BiScSnO6 (P321), (10-10) surface by r2SCAN+rVV10 (remark: about 0.5 eV less on a face of like energy) → semilocal electron affinity 6.21 eV, semilocal ionisation energy 7.99 eV
HgCd2F6 (Immm) by r2SCAN+rVV10 → energy of formation -2.2 eV/atom
Nd2O3 (R-3c) by DFT-HSE06 (remark: 4f levels left out) → calculated least direct gap 5.65 eV; vs lab value: Nd2O3 (Ia-3): optical gap 4.8 eV (give or take 0.1, at an unstated temperature, by spectroscopic ellipsometry, on an epitaxial film)
TaN (P-6) by DFT-r2SCAN → density 14.65 g/cm³, energy above competing phases 29 meV/atom, cohesive energy 7.70 eV/atom, states at Fermi level 0.06 per eV per atom; vs lab value: TaN (hexagonal): density 14.36 g/cm³ (X-ray density); TaN (hexagonal, P-62m): cohesive energy 7.8 eV per atom (atomization enthalpy at 298 K, thermochemical cycle)
CsTi9C6O6 (C2/m) by DFT-r2SCAN → volume 13 Å³/atom
SrTa2O6(010) surface (Pbcn), against: SiC by HSE06, as a correction to r2SCAN (remark: about 0.6 eV less on a face of like energy) → ionisation energy by HSE06 8.58 eV, electron affinity by HSE06 2.52 eV
FeCoGe2 (P21) by DFT-r2SCAN → volume 12 Å³/atom
LiZn6Al17Te32 (P2) by DFT-HSE06 → volume 31 Å³/atom
Fe2Co13 (P-1) by DFT-r2SCAN → largest atomic moment 2.91 μB, magnetisation 2.08 T, size of the spin polarisation at Fermi level 61 %, lead of parallel spins over the best other order 81 meV per magnetic atom
TaOBr3 (P42/mnm) by r2SCAN+rVV10 → energy of formation -1.6 eV/atom
Mg2SiO4 (Cmc21) by DFT-r2SCAN → shear modulus 103 GPa, Young's modulus 261 GPa; vs lab value: Mg2SiO4 (olivine, Pnma): shear modulus 81 GPa (298 K); Mg2SiO4 (orthorhombic, Pnma): Young's modulus 201 GPa (polycrystal, 293 K, isotropic average from single-crystal data)
RhSn2(100) surface (I4/mcm) by DFT-r2SCAN → work function 4.4 eV
WONF (Pnma) by r2SCAN+rVV10 → density 7.51 g/cm³, energy above competing phases 240 meV/atom, cohesive energy 5.84 eV/atom
Sc4SeS4 (C2221) by DFT-r2SCAN → shear modulus 52 GPa, Young's modulus 128 GPa
L12 ScGa3 (Pm-3m) by DFT-r2SCAN → bulk modulus 83 GPa
PtGe(10-10) surface (P63/mmc), slab: large by DFT-r2SCAN → adsorption energy of H by r2SCAN -0.18 eV, adsorption energy of CO by r2SCAN -0.47 eV, adsorption energy of H less that of CO by r2SCAN 0.29 eV